Simulation summary

NaCl-type plutonium monoantimonide was studied in DFT (PBEsol), where its total magnetic moment per atom equals 2.5 Bohr magnetons per atom. Experimentally, it has a net moment of 0.335 μB/atom (by magnetisation measurements).
The (110) surface of Fe2AlSi (space group P4/mmm) (15.7 Å film) was studied in DFT (r2SCAN), where its total magnetic moment per atom equals 0.3 Bohr magnetons per atom.